rock-salt silver(I) chloride | revTPSS | aggregate shear modulus 5.64 GPa | polycrystalline Young's modulus E 16.3 GPa | Poisson coefficient ν in the isotropic approximation 0.445 | single-crystal elastic constant C11 71.1 GPa | single-crystal elastic constant C12 38.8 GPa | single-crystal elastic constant C13 38.8 GPa [experiment: shear modulus 7.1 GPa, Young's modulus 20 GPa, Poisson's ratio 0.414 (isotropic average of measured elastic constants), C11 60.5 GPa (single crystal), C12 36.46 GPa (single crystal, 300 K)]
rock-salt SrTe (Fm-3m) | r²SCAN | aggregate shear modulus 22.5 GPa | polycrystalline Young's modulus E 55.6 GPa | Poisson coefficient ν in the isotropic approximation 0.236 | single-crystal elastic constant C11 82.6 GPa | single-crystal elastic constant C12 11.2 GPa | single-crystal elastic constant C13 11.2 GPa
orthorhombic gadolinium ferrite | r²SCAN+rVV10 | aggregate shear modulus 86.3 GPa | polycrystalline Young's modulus E 226 GPa | Poisson coefficient ν in the isotropic approximation 0.308 | single-crystal elastic constant C11 294 GPa | single-crystal elastic constant C12 149 GPa | single-crystal elastic constant C13 151 GPa
C11b moly disilicide | SCAN | aggregate shear modulus 190 GPa | polycrystalline Young's modulus E 441 GPa | Poisson coefficient ν in the isotropic approximation 0.164 | single-crystal elastic constant C11 426 GPa | single-crystal elastic constant C12 111 GPa | single-crystal elastic constant C13 92.9 GPa [experiment: shear modulus 162.9 GPa (tetragonal, 298 K, sample density 5.966 g/cm3, about 95% dense), Young's modulus 407 GPa (ceramic, sintered), Poisson's ratio 0.165 (tetragonal, about 95% dense, 5.991 g/cc), C11 410 GPa (C11b, single crystal, 0 K values), C12 104.2 GPa, C13 83.8 GPa]
lanthanum hexaboride (LaB6) (Pm-3m) | PBE0 | aggregate shear modulus 132 GPa | polycrystalline Young's modulus E 320 GPa | Poisson coefficient ν in the isotropic approximation 0.210 | single-crystal elastic constant C11 496 GPa | single-crystal elastic constant C12 27.2 GPa | single-crystal elastic constant C13 27.2 GPa [experiment: Young's modulus 478 GPa (CaB6 type), Poisson's ratio 0.2, C11 453.3 GPa (single crystal, 300 K, sound velocity), C12 18 GPa (single crystal, 200 K, ultrasonic)]
PbHfO3 (Pbam) | r²SCAN+rVV10 | aggregate shear modulus 81.3 GPa | polycrystalline Young's modulus E 205 GPa | Poisson coefficient ν in the isotropic approximation 0.262 | single-crystal elastic constant C11 217 GPa | single-crystal elastic constant C12 98.1 GPa | single-crystal elastic constant C13 68.6 GPa
MgAgAs-type hafnium nickel stannide | optB86b-vdW | aggregate shear modulus 80.7 GPa | polycrystalline Young's modulus E 202 GPa | Poisson coefficient ν in the isotropic approximation 0.252 | single-crystal elastic constant C11 254 GPa | single-crystal elastic constant C12 76.4 GPa | single-crystal elastic constant C13 76.4 GPa [experiment: shear modulus 65.9 GPa (half-Heusler, isotropic polycrystal, printed as c44, RUS), Young's modulus 161.1 GPa (half-Heusler, polycrystal, hot-pressed, RUS), Poisson's ratio 0.223 (half-Heusler, polycrystal, RUS)]
B1 hafnium mononitride | revPBE | aggregate shear modulus 147 GPa | polycrystalline Young's modulus E 369 GPa | Poisson coefficient ν in the isotropic approximation 0.259 | single-crystal elastic constant C11 547 GPa | single-crystal elastic constant C12 109 GPa | single-crystal elastic constant C13 109 GPa [experiment: shear modulus 202 GPa (cubic), Young's modulus 464 GPa (NaCl type), Poisson's ratio 0.25 (cubic), C11 679 GPa (rock salt), C12 119 GPa (rock salt)]
delafossite PdCrO2 | LDA | aggregate shear modulus 63.1 GPa | polycrystalline Young's modulus E 171 GPa | Poisson coefficient ν in the isotropic approximation 0.355 | single-crystal elastic constant C11 213 GPa | single-crystal elastic constant C12 123 GPa | single-crystal elastic constant C13 183 GPa
B2 TmZn | SCAN | aggregate shear modulus 39.8 GPa | polycrystalline Young's modulus E 101 GPa | Poisson coefficient ν in the isotropic approximation 0.269 | single-crystal elastic constant C11 107 GPa | single-crystal elastic constant C12 55.6 GPa | single-crystal elastic constant C13 55.6 GPa [experiment: shear modulus 38.1 GPa (single crystal, 300 K, Hill average of measured single-crystal elastic constants), Young's modulus 97 GPa (single crystal, 300 K, Hill average of measured single-crystal elastic constants), Poisson's ratio 0.27 (single crystal, 300 K, Hill average of measured single-crystal elastic constants), C11 103 GPa (300 K), C12 55.23 GPa (300 K)]
rock-salt CaTe (Fm-3m) | PBE+D3 | aggregate shear modulus 26.5 GPa | polycrystalline Young's modulus E 65.4 GPa | Poisson coefficient ν in the isotropic approximation 0.236 | single-crystal elastic constant C11 99.3 GPa | single-crystal elastic constant C12 12.3 GPa | single-crystal elastic constant C13 12.3 GPa
NaCl-type cerium monosulfide | vdW-DF2 | aggregate shear modulus 40.1 GPa | polycrystalline Young's modulus E 98.8 GPa | Poisson coefficient ν in the isotropic approximation 0.232 | single-crystal elastic constant C11 160 GPa | single-crystal elastic constant C12 12.0 GPa | single-crystal elastic constant C13 12.0 GPa